[DFT-HSE06] tetragonal La2PdGa [P4/mmm] (remark: doubtful: it includes the strain energy of another functional's geometry): enthalpy of formation = -0.74 eV atom⁻¹
[DFT-r2SCAN] tetragonal Ag2HgGeTe4 [I-4]: enthalpy of formation = -0.13 eV atom⁻¹
[vdW-DF-cx] bixbyite yttria (remark: doubtful: it includes the strain energy of another functional's geometry): enthalpy of formation = -3.85 eV atom⁻¹ [measured: formation enthalpy -1905.3 kJ/mol (298 K)]
[DFT-PBEsol] Ti5Pd3 [P4/mmm]: enthalpy of formation = -0.47 eV atom⁻¹
[DFT (LDA)] monoclinic YSc3Te8 [C2] (remark: doubtful: it includes the strain energy of another functional's geometry): enthalpy of formation = -1.10 eV atom⁻¹
[DFT (LDA)] Cs3RbK2Sb2 [P3m1] (remark: doubtful: it includes the strain energy of another functional's geometry): enthalpy of formation = -0.56 eV atom⁻¹
[DFT-PBEsol] InAlSe2 [I4/mcm]: enthalpy of formation = -0.67 eV atom⁻¹
[DFT-PBEsol] monoclinic Na4GaI5 [C2/m]: enthalpy of formation = -1.22 eV atom⁻¹
[DFT (LDA)] monoclinic V4Se3S5 [Cm] (remark: doubtful: it includes the strain energy of another functional's geometry): enthalpy of formation = -0.94 eV atom⁻¹
[SevenNet-0 (machine-learned potential)] monoclinic Zn3BiI3 [Pm]: enthalpy of formation = -0.47 eV atom⁻¹
[DFT-PBEsol] triclinic Li4Al2Ga2Te5Se3 [P1]: enthalpy of formation = -0.75 eV atom⁻¹
[r2SCAN+D3(BJ)-ATM] orthorhombic Ti5Nb [Amm2] (remark: doubtful: it includes the strain energy of another functional's geometry): enthalpy of formation = 0.06 eV atom⁻¹
[r2SCAN+D3(BJ)] triclinic Te4O6ClF3 [P1]: enthalpy of formation = -1.43 eV atom⁻¹
[DFT-PBEsol] tetragonal AgLiCdSiS4 [I-4]: enthalpy of formation = -0.73 eV atom⁻¹
[DFT (LDA)] triclinic VGa2Al8 [P-1] (remark: doubtful: it includes the strain energy of another functional's geometry): enthalpy of formation = -0.06 eV atom⁻¹
[DFT-r2SCAN] tetragonal Nb3Au2 [I4/mmm]: enthalpy of formation = -0.20 eV atom⁻¹
[SevenNet-l3i5 (machine-learned potential)] orthorhombic V4Cr3Ru [Pmmm]: enthalpy of formation = -0.17 eV atom⁻¹
[DFT (LDA)] orthorhombic ScTeSe [Cmcm] (remark: doubtful: it includes the strain energy of another functional's geometry): enthalpy of formation = -1.22 eV atom⁻¹
[WC] hexagonal TaRuGe [P-6m2] (remark: doubtful: it includes the strain energy of another functional's geometry): enthalpy of formation = -0.38 eV atom⁻¹
[DFT-PBEsol] tetragonal Sr2CoMoO6 [I4/m]: enthalpy of formation = -2.34 eV atom⁻¹ [measured: formation enthalpy -2.511 eV/atom (powder, 298.15 K, drop solution calorimetry)]
[DFT-PBEsol] L12 ytterbium trialuminide: enthalpy of formation = -0.38 eV atom⁻¹ [measured: formation enthalpy -130 kJ/mol (powder, direct calorimetry)]
[DFT-r2SCAN] trigonal Ti6Ta2Mo [P-3]: enthalpy of formation = 0.02 eV atom⁻¹
[SevenNet-l3i5 (machine-learned potential)] tetragonal YPt2GaGe [P4/nmm] (remark: doubtful: it relaxed to a cell whose proportions differ from the given one's by over 8%): enthalpy of formation = -0.96 eV atom⁻¹
[PET-OMat-S (machine-learned potential)] orthorhombic Ag2HgSeI2 [Cmc21]: enthalpy of formation = -0.32 eV atom⁻¹